Computed values

## Sc2InAl2N5 (R-3m, no. 166)
GGA-PBEsol results
E_f: -1.25 eV atom⁻¹

## ScRh3B (R-3m, no. 166), C replacing B, substituted fraction x = 1/7
GGA-PBEsol results
N(E) within ~0.4 eV of EF: 0.495 states/eV per atom

## SnSi9 (Cm, no. 8), neutral Sn antisite on the Si site (site 1 of 9), Si-rich environment, 30 atoms per supercell
MACE-MPA-0 (machine-learned potential) results
formation energy E_f: -0.25 eV

## Al2InGaSb4 (P-42m, no. 111)
PET-OMAD-S (machine-learned potential) results
bulk modulus B0: 49 GPa

## (110)-oriented CuAl7 surface (Pmmm, no. 47), 6.8 Å slab
GGA-PBEsol results
average nearest-neighbor distance: 2.714 angstrom
film thickness measured between the outermost atomic centers: 4.648 angstrom
min. internuclear distance: 2.597 angstrom

## (010)-oriented InS surface (Pnnm, no. 58), 5.3 Å slab
r²SCAN results
work function Φ: 4.82 eV

## (010)-oriented W6C5 surface (C2/m, no. 12), 9.1 Å slab
GGA-PBEsol results
γ_surf: 3.08 J m-2

## MgGeSSe (R3m, no. 160)
HSE06@PBE results
calculated maximum gap around the Fermi energy: 1.485 eV
calculated ε(lowest unoccupied) − ε(highest occupied): 1.485 eV

## ScGaYAlN4 (Pm, no. 6)
GGA-PBEsol results
Voigt–Reuss–Hill shear modulus: 40.48 GPa
Young's modulus E in the Hill approximation: 111.3 GPa
maximum zone-centre vibrational frequency of the computational cell: 751.5 1/cm
enthalpy of mixing ΔH_mix from the Pm end members ScGaAl2N4 and ScGaY2N4: 10.84 meV/atom
ν_VRH: 0.375
longitudinal sound speed in the polycrystalline material: 6.687 km/s

## 2H-GaS, two-dimensional crystal, 3 layers thick
optB86b-vdW results
VBM depth below vacuum: 5.98 eV
experiment: GaS (P63/mmc): ionisation energy 6.5 eV (ultraviolet photoemission in ultrahigh vacuum)

## Ba2PbHfO6 (P4/mmm, no. 123), F replacing O (next to 1 Hf and 1 Pb), substituted fraction x = 1/24
WC results
remark: doubtful: it includes the strain energy of another functional's geometry
ΔE_sub: -1.30 eV

## PdAl2 (Fm-3m), (111) surface, 6.9 Å film
LDA (VWN) results
remark: doubtful: it includes the strain energy of another functional's geometry
γ_surf: 1.28 J m-2